[DFT (PBEsol)] Ba2BiO3F in P4/nmm: volume = 19.9 Å^3/atom
[r2SCAN meta-GGA] In12C2P3N in P1, (001) in-plane biaxial strain of +1.2%: volume = 20.8 Å^3/atom
[DFT-LDA] Cd3HgZn3S7 in R3m: volume = 22.0 Å^3/atom
[r2SCAN+D3(BJ)] alpha-molybdenum diboride in P6/mmm: volume = 8.6 Å^3/atom [measured: volume 8.14 Å³/atom (diffraction)]
[rev-vdW-DF2] OF2 in Pnma, at 2 GPa: volume = 12.1 Å^3/atom
[DFT (PBEsol)] K4WO5 in I4, -1% biaxial strain in the (110) plane: volume = 17.3 Å^3/atom
[r2SCAN meta-GGA] AgSc4AlSe8 in P-42m: volume = 29.0 Å^3/atom
[DFT (PBEsol)] RbRuO2 in C2/c, P = 1.5 GPa: volume = 18.6 Å^3/atom
[PET-OMat-S (machine-learned potential)] MgZn2O3 in I-4m2, (110) in-plane biaxial strain of -1%: volume = 12.3 Å^3/atom
[DFT (PBEsol)] ScTiRuIn in P4mm: volume = 17.5 Å^3/atom
[DFT (PBEsol)] Hf6MoCo5 in Immm: volume = 15.4 Å^3/atom
[HSE06 hybrid DFT] Pd2AuAgSn4 in P-3m1: volume = 21.4 Å^3/atom
[r2SCAN meta-GGA] Pt2In3 in P-3m1: volume = 20.2 Å^3/atom
[r2SCAN+D3(BJ)] C3H12BN in R3m: volume = 7.6 Å^3/atom [measured: volume 8.25 Å³/atom (150 K, diffraction)]
[r2SCAN meta-GGA] Zr5Te4 in I4/m, (001) in-plane biaxial strain of -1.5%: volume = 25.0 Å^3/atom [measured: unstrained Zr5Te4 (I4/m): volume 24.74 Å³/atom (293 K, diffraction)]
[MACE-MPA-0 (machine-learned potential)] NaLiV2Se3S in C2/m: volume = 18.5 Å^3/atom